Simulation summary

| Compound | Symmetry | System | Method | Result | observed |
|---|---|---|---|---|---|
| AlB2-type zirconium diboride | P6/mmm | -2.4% uniaxial strain parallel to [1-100] | r2SCAN | a-axis length 3.111 angstrom; lattice constant c 3.576 angstrom; density ρ 6.177 g cm⁻³; average nearest-neighbour interatomic distance 2.030 angstrom; smallest first-neighbour distance of zirconium 2.527 angstrom; distance from Zr to its farthest first-shell neighbor 2.550 angstrom | unstrained ZrB2 (P6/mmm): a = 3.169, c = 3.53 Å, density = 6.085 g/cm³ |
| Pb2Sn2CdTe5 | P3m1 | - | HSE06 | calculated VBM–CBM gap 1.11 eV | - |